First-principles data

PET-OMAD-S (machine-learned potential) gives monoclinic YSc₄N₅ in #12 (-4.5% (010) biaxial strain) a volume of 11 Å³/atom.

LDA gives CuAu-ordered Ga₂AsSb a volume of 25 Å³/atom.

PBE predicts that tetragonal Mg₂PdAg in #123 (+1.2% (110) biaxial strain) has a volume of 18 Å³/atom.

PBE+D3(BJ) gives rhombohedral InGaSe₂Te in #160 a volume of 25 Å³/atom.

optB88-vdW predicts that rhombohedral Sc₆InN₇ in #166 has a volume of 12 Å³/atom.

PBE+D3(BJ) gives Ag2HN in R3m a volume of 13 Å³/atom.

PBEsol gives cubic LiH in #225 (-3% (111) biaxial strain) a volume of 7 Å³/atom. As measured, unstrained LiH (Fm-3m) has a volume of 8.45 Å³/atom (diffraction).

LDA predicts that orthorhombic In₂AlP₂As in #44 has a volume of 24 Å³/atom.

PBE predicts that trigonal GaAlPSb in #156 has a volume of 25 Å³/atom.

WC gives monoclinic In₂ScAlN₄ in #8 (+2% [100] uniaxial strain) a volume of 14 Å³/atom.

PBEsol predicts that rhombohedral Al₇P₃Sb₄ in #160 has a volume of 25 Å³/atom.

PBEsol predicts that monoclinic BaO₆BrCl in #9 has a volume of 18 Å³/atom.

PET-OMat-S (machine-learned potential) gives rhombohedral HfZr₂MoF₁₂ in #166 a volume of 19 Å³/atom.

LDA gives monoclinic LuTaO₄ in #7 a volume of 12 Å³/atom. In experiments on LuTaO4 (P2/c), the volume is 11.92 Å³/atom (diffraction).

PBEsol predicts that trigonal GaAlAsSb in #156 has a volume of 26 Å³/atom.

PET-OMat-S (machine-learned potential) gives monoclinic Ru₂Ni₂CuAl₅ in #10 (+2.4% [001] uniaxial strain) a volume of 13 Å³/atom.